## MgZn$_2$O$_3$ (magnesium zinc oxide) (R3, No. 146)
revTPSS results
calculated energy band gap: 1.4 eV
experiment: MgZn2O3 (alloy, P63mc): band gap = 3.99 eV (film, optical transmission)

## graphite (C) (P63/mmc), -1.6% biaxial strain in the (0001) plane
rev-vdW-DF2 results
unit cell dimension a: 2.426 Å
c lattice constant: 6.617 Å
ρ$_{calc}$: 2.365 g/cc
mean nearest-neighbour (NN) spacing: 1.401 Å
distance from carbon to the closest atom in its first coordination shell: 1.401 Å
d$_{max}$ from C to its first coordination shell: 1.401 Å
experiment: unstrained C (graphite, P63/mmc): a = 2.456, c = 6.706 Å, density = 2.25 g/cm³ (fibre)

## LuNbSe$_4$ (lutetium niobium selenide), atomically thin sheet, +1.5% in-plane uniaxial strain perpendicular to the shortest lattice vector, other dimensions fixed
DFT-PBE results
DOS near E$_F$ (about ±0.2 eV): 0.153 states/eV per atom
energy difference ΔE with respect to the unstrained lattice: 1.494 meV/atom
uniaxial stress (tension positive): 0.801 N/m

## NiPtCu$_6$ intermetallic (Fm$\bar{3}$m, No. 225)
DFT-PBE results
V/N: 12 Å3/atom

## Ta$_5$NbV$_2$C$_8$ (tantalum niobium vanadium carbide) (P2/m, No. 10)
DFT-r2SCAN results
distance from niobium to the closest atom in its first coordination shell: 2.208 Å
d$_{max}$ from Nb to its first coordination shell: 2.215 Å

## pyrite-type RuSe$_2$
GW (G0W0 from PBE) results
remark: doubtful: the gap is so narrow that the bands may be crossed or inverted
calculated direct band gap: 0.338 eV

## ScAlN$_2$ (scandium aluminum nitride) (P$\bar{3}$m1, No. 164), ε$_{biax}$ = +1.5% in the (0001) plane
DFT-PBEsol results
V/N: 10 Å3/atom

## BaSrNb2O6 (P4/mmm)
DFT-r2SCAN results
remark: doubtful
DOS near E$_F$ (about ±0.2 eV): 0.249 states/eV per atom

## WSi3O8 (C2/m)
PET-OMat-S (machine-learned potential) results
lowest optical-branch frequency at the BZ center (negative for an imaginary mode): 171.0 cm⁻¹

## BePbN2 (P-6m2)
PBE+D3(BJ) results
ρ$_{calc}$: 7.022 g/cc
mean nearest-neighbour (NN) spacing: 1.995 Å
unit cell dimension a: 3.455 Å
c lattice constant: 5.586 Å
mean distance between the lead site and the 3 closest atoms: 1.995 Å

## Sc2LuAlO6 (R3)
MACE-MPA-0 (machine-learned potential) results
lowest optical-branch frequency at the BZ center (negative for an imaginary mode): 156.2 cm⁻¹

## Ru2GeSi (Pmn21)
MACE-MPA-0 (machine-learned potential) results
bulk modulus: 196 GPa

## Pb$_2$MnSn$_2$O$_8$ (lead manganese tin oxide) (P2$_1$/m, No. 11)
PBE+U results
formation energy: -1.6 eV atom⁻¹

## SrMnAs2O7 (P-1)
PBE+U results
largest single-site spin moment (m$_{max}$): 4.640 μ_B

## AsNb$_2$P$_3$ (Cm, No. 8)
DFT-PBE results
remark: without LO-TO splitting
highest phonon wavenumber at q = 0 (without LO–TO splitting): 381 cm⁻¹

## CsRbAu$_2$ intermetallic (Fm$\bar{3}$m, No. 225)
DFT-PBEsol results
Hill-averaged shear modulus G$_H$: 7.85 GPa
aggregate Young's modulus Y (VRH): 20.58 GPa
elastic stiffness constant C$_{11}$: 24.37 GPa
elastic stiffness constant C$_{12}$: 15.07 GPa
elastic stiffness constant C$_{44}$: 11.14 GPa

## Cu$_2$WS$_4$ (copper tungsten sulfide), atomically thin sheet, +4% in-plane biaxial strain
DFT-PBEsol results
energy difference ΔE with respect to the unstrained lattice: 24.18 meV/atom
avg. in-plane σ$_{2D}$ (tension > 0): 2.216 N/m

## B2 CoHf
PW91 results
remark: not the ground state; doubtful
magnetic moment per atom: 0.2 Bohr magnetons per atom

## WTiV$_2$O$_8$ (tungsten titanium vanadium oxide) (P2/m, No. 10)
TPSS results
DOS near E$_F$ (about ±0.4 eV): 0.411 states/eV per atom
spin polarization near E$_F$: 80.57 %
largest single-site spin moment (m$_{max}$): 1.405 μ_B

## K8Te3Se (Pm-3m)
MACE-MPA-0+D3(BJ) (machine-learned potential) results
lowest optical-branch frequency at the BZ center (negative for an imaginary mode): 53.12 cm⁻¹

## BaBrPPb (Pmm2, No. 25), lattice parameters set to BaPbPI values
PBEsol+D3(BJ) results
remark: doubtful: the gap is so narrow that the bands may be crossed or inverted
calculated direct band gap: 1.004 eV

## rock-salt SnSe (Fm-3m)
DFT (LDA) results
V/N: 26 Å3/atom
experiment: volume = 27.27 Å³/atom (diffraction)

## Cd5SnO6, sheet
HSE06@PBE results
calculated direct band gap: 2.531 eV

## Mg$_3$Ag$_4$In intermetallic (R$\bar{3}$m, No. 166), (0001) in-plane biaxial strain of +1%, no out-of-plane cell relaxation
SevenNet-l3i5 (machine-learned potential) results
energy difference ΔE with respect to the unstrained lattice: 1.719 meV/atom
⟨σ$_∥$⟩ (tension positive): 1.392 GPa

## Mg$_2$HgO$_3$ (magnesium mercury oxide) (P$\bar{3}$m1, No. 164)
mBJ results
directionally averaged hole effective mass (harmonic mean): 1.237 mₑ

## InCu$_7$O$_4$ (indium copper oxide) (C2/m, No. 12)
HSE06+D4 results
calculated energy band gap: 1.3 eV

## Ta$_2$Nb$_2$WP$_5$ (tantalum niobium tungsten phosphide) (R$\bar{3}$m, No. 166)
DFT-PBE results
V/N: 16 Å3/atom

## MnSe2 (Pa-3)
DFT-PBEsol results
unit cell dimension a: 5.792 Å
ρ$_{calc}$: 7.276 g/cc
mean nearest-neighbour (NN) spacing: 2.396 Å

## TiVO$_3$ (titanium vanadium oxide) (R3c, No. 161)
DFT-PBE results
magnetic moment per atom: 0.6 Bohr magnetons per atom

## AlB$_4$Sb$_5$ (R3m, No. 160)
DFT-PBE results
remark: doubtful: it includes the strain energy of another functional's geometry
formation energy: 0.4 eV atom⁻¹

## C54 TiSi2 (Fddd), at 4.5 GPa
SevenNet-l3i5 (machine-learned potential) results
V/N: 14 Å3/atom
experiment: TiSi2 (Fddd) at ambient pressure: volume = 14.14 Å³/atom (diffraction)

## KBe3CoF9 (P-6c2)
DFT-r2SCAN results
largest single-site spin moment (m$_{max}$): 2.780 μ_B